Simulation summary

| compound | space group | system | theory | remark | result | expt. |
|---|---|---|---|---|---|---|
| trigonal InSnCrCl6 | P3 | - | r²SCAN+rVV10 | - | average electron effective mass 1.59 m0 | - |
| rhombohedral In2Ge3S3Te3 | R3m | - | HSEsol | - | calculated band gap 0.00 eV | - |
| trigonal BaAgAlF6 | P312 | at 1.5 gigapascals | hybrid DFT (HSE06) | - | absorption edge at α = 10 μm⁻¹ 8.382 eV; optical reflectance for 589 nm light 3.268 %; optical constant n at 589 nm 1.441; extinction coefficient κ (λ = 589 nm) 0.000; optical constant n at 193 nm 1.545; extinction coefficient κ (λ = 193 nm) 0.014 | - |
| 27H-silicon carbide | - | biaxially strained by -0.5% in the (0001) plane | hybrid DFT (HSE06) | - | calculated minimum direct band gap 4.079 eV; E_strain 1.024 meV atom⁻¹; average in-plane stress (tensile positive) -3.223 GPa | unstrained SiC (3C, F-43m): smallest direct gap = 5.8 eV (X5v-X1c critical point transition, assigned with band calculation, reflectivity) |
| YGaCu2O2Se2 | P4mm | - | SCAN+rVV10 | doubtful: it includes the strain energy of another functional's geometry | E_f -1.44 eV atom⁻¹ | - |
| rock-salt HgSe | Fm-3m | started as rocksalt | hybrid DFT (HSE06) | - | DOS near E_F (about ±0.2 eV) 0.432 states/eV per atom; average electron speed at the Fermi level 6.148 10⁵ m/s | - |
| tetragonal BaPdPb3 | I4mm | - | DFT (PBEsol) | - | G_VRH 16.36 GPa; modulus of elasticity (Hill average) 44.56 GPa; elastic tensor component C11 75.25 GPa; elastic tensor component C12 39.76 GPa; elastic tensor component C13 44.92 GPa; elastic tensor component C33 73.24 GPa | - |
| tetragonal CsBe4As3 | P4/mmm | - | DFT (r2SCAN) | - | calculated band gap 0.92 eV | - |
| monoclinic Fe2Pt3Ni2 | Cm | biaxially strained by -3% in the (010) plane | DFT (LDA) | - | DOS near E_F (about ±0.2 eV) 1.175 states/eV per atom; spin polarisation in the vicinity of the Fermi level -25.67 %; highest spin magnetic moment among all atomic sites 2.720 Bohr magnetons | - |
| hexagonal gallium ferrite (FeGaO3) | P63/mmc | up-up-down-down spin configuration | DFT (r2SCAN) | - | net spin moment 0.00 Bohr magnetons per atom | FeGaO3 (orthorhombic Pc2_1n, Pna21): saturation moment per atom = 0.09 μB (ceramic, 5 K, vibrating sample magnetometry) |
| triclinic Na6CrNi5O12 | P-1 | - | PBE+U | - | a 5.541 Å; lattice parameter b 6.068 Å; cell length c 7.934 Å | - |
| monoclinic C3H5ClN2S | P21/c | - | MACE-MPA-0+D3(BJ) (machine-learned potential) | doubtful: it relaxed to a cell whose proportions differ from the given one's by over 8% | softest optical mode frequency at q = 0 (negative if unstable) 39.22 1/cm | - |